Simulation summary

| compound | space group | case | method | remark | result | measured |
|---|---|---|---|---|---|---|
| TiZrPb₂O₆ | P4/mmm, no. 123 | - | r2SCAN | doubtful: it includes the strain energy of another functional's geometry | enthalpy of formation -2.6 eV atom⁻¹ | - |
| wurtzite InSb | P6₃mc, no. 186 | - | PBE+D3(BJ) | - | mean atomic volume 35 Å3/atom | InSb (F-43m): volume 33.98 Å³/atom (diffraction) |
| PbAs₂O₂Te₂ | R-3m, no. 166 | - | rVV10 | - | enthalpy of formation -0.4 eV atom⁻¹ | - |
| GeSi₅ | P3m1, no. 156 | +2% uniaxial strain along [0001] | PET-OMAD-S (machine-learned potential) | - | mean atomic volume 21 Å3/atom | - |
| ordered Mg₀.₅Zn₀.₅O | Cm, no. 8 | - | PBEsol | - | enthalpy of formation -2.1 eV atom⁻¹ | - |
| orthorhombic tridymite (SiO₂) | C222₁, no. 20 | +1.6% uniaxial strain along [100] | AM05 | without LO-TO splitting | ω_max(Γ) 1210 cm⁻¹ | unstrained SiO2 (P42/mnm): highest zone-centre phonon 966.2 cm⁻¹ (Raman) |
| Cd4S3Te | P3m1 | -1.2% biaxial strain in the (0001) plane | PBEsol | - | strain perpendicular to the (0001) plane 1.090 % | - |
| γ′-AlNi3 | Pm-3m | - | LDA | - | average DOS within approximately ±0.2 eV of the Fermi level 1.136 states/eV per atom; mean Fermi velocity ⟨vF⟩ 2.120 10⁵ m/s; largest local magnetic moment (spin contribution) 0.000 μ_B | ordered moment 0.075 μB (cubic Cu3Au type (L1_2), for Ni, magnetisation) |
| PtCo₂RuSi₈ | R3m, no. 160 | - | PET-OMat-S (machine-learned potential) | - | lowest optical-branch frequency at the BZ center (negative for an imaginary mode) 54.43 cm⁻¹ | - |
| Sn₂GeMgO₄ | - | two-dimensional (2D) nanosheet, +1.6% uniaxial strain along a shortest lattice vector, other dimensions held | r²SCAN+rVV10 | doubtful | ionization energy 4.8 eV | - |
| ordered W₀.₅Mo₀.₅N | Imm2, no. 44 | -0.5% uniaxial strain along [100] | r2SCAN | - | maximum first-shell bond length around molybdenum 2.208 Å; average transverse strain 0.107 % | - |
| Cd3CuSn2O8 | Pm | - | SevenNet-l3i5 (machine-learned potential) | without LO-TO splitting | ω_max(Γ) 594 cm⁻¹ | - |
| ordered Ta₀.₅Nb₀.₅Sb | Imm2, no. 44 | - | HSE06 | - | theoretical band gap 0.0 eV | - |
| SrRuSe3 | Imma | - | MACE-MPA-0 (machine-learned potential) | - | mean atomic volume 23 Å3/atom | - |
| rutile NbO2 | P42/mnm | - | SevenNet-l3i5 (machine-learned potential) | - | mean atomic volume 12 Å3/atom | NbO2 (I41/a): volume 11.72 Å³/atom (diffraction) |
| AlCoMnTa | F-43m, no. 216 | - | PET-OMat-S (machine-learned potential) | - | polycrystalline longitudinal elastic wave velocity vl 6.052 km s⁻¹; vt (polycrystal) 3.506 km s⁻¹; elastic-constant Debye temperature TD 491.7 K | - |
| SnPd₂Li | Fm-3m, no. 225 | - | r²SCAN+rVV10 | - | average DOS within approximately ±0.2 eV of the Fermi level 0.376 states/eV per atom; mean Fermi velocity ⟨vF⟩ 9.194 10⁵ m/s | - |
| KLaCr2O6 | P4/mmm | - | PBE | - | enthalpy of formation -2.3 eV atom⁻¹ | - |
| BiSbTe3 | - | sheet, +1.6% biaxial strain in its plane | PBEsol+D3 | - | ionization energy 5.2 eV | - |
| Eu2Mn2RuGe5 | Ibam | - | PBE+U | - | enthalpy of formation -0.3 eV atom⁻¹ | - |
| Ti₂PbSrO₆ | Pmm2, no. 25 | +3.6% uniaxial strain along [010] | PBE | doubtful | mean atomic volume 13 Å3/atom | - |
| ZnCa₂As₂ | I4/mmm, no. 139 | - | PET-OMAD-S (machine-learned potential) | doubtful: the cell is unstable against strain in DFT | bulk elastic modulus 37 GPa | - |
| Co₃TeO₆ | R3, no. 146 | - | PBEsol | not the ground state | average DOS within approximately ±0.2 eV of the Fermi level 0.921 states/eV per atom; near-EF spin polarization -89.31 %; largest local magnetic moment (spin contribution) 2.478 μ_B | ordered moment 2.87 μB (for Co, 1.5 K, neutron powder diffraction) |
| ilmenite-type MnSnO3 | R-3 | +3% biaxial strain in the (0001) plane | mBJ | - | largest local magnetic moment (spin contribution) 4.617 μ_B | - |